Calculated properties

Compound & Symmetry & System & Method & Remark & Result & observed \\
\hline
Al₂AsSb & Cm & - & PBE & - & energy relative to the Cm order with 61% unlike pairs 12.73 meV/atom & - \\
Cu2InGaO4 & C2/m & +1% uniaxial strain along [001] & PBEsol & - & theoretical band gap 0.5 eV & - \\
Sb₂SeTe₂ & - & sheet, +4.8% in-plane biaxial strain & PBE & - & electron affinity 5.1 eV & - \\
NbVCN & P3m1 & - & PBE & - & density of states within about 0.2 eV of the Fermi level 0.526 states/eV per atom; mean Fermi velocity 3.463 10⁵ m/s & - \\
Al₄TeSeP₂ & Fmm2 & - & LDA & - & volume 21 Å³/atom & - \\
tausonite (TiSrO₃) & - & - & r²SCAN & - & mean electron effective mass 0.60 m_e & electron mass 1.5 mₑ (a cyclotron mass, at a low temperature, by quantum oscillations, on electron-doped single crystals) \\
PbSiBi₂ & P3m1 & - & AM05+SOC & - & mean Fermi velocity 6.196 10⁵ m/s & - \\
Ag2S & Fm-3m & on the lattice of Na2S & PBEsol+D3(BJ) & without LO-TO splitting & highest zone-center phonon frequency 63 cm-1 & - \\
HfGe2 & Cmcm & - & r²SCAN & - & density of states within about 0.2 eV of the Fermi level 0.263 states/eV per atom & - \\
RhRuZn2 & Fm-3m & - & PBE & - & bulk modulus 176 GPa & - \\
3C-SiC & F-43m & -1% uniaxial strain along [001] & SCAN & - & hole mass (harmonic mean over directions) 0.474 m_e; energy relative to the unstrained cell 1.165 meV/atom; uniaxial stress, positive in tension -3.450 GPa & unstrained SiC (3C, F-43m): hole mass 0.45 m_e \\
SnSiGe₂ & R3m & +0.5% (101̄0) biaxial strain & PBEsol & - & lattice constant c 40.70 Å; density 4.862 g/cm³; mean distance to the nearest neighbour 2.481 Å; shortest distance from Ge to its first shell of neighbours 2.396 Å; longest distance from Ge to its first shell of neighbours 2.658 Å; strain normal to the (10-10) plane -0.315 % & - \\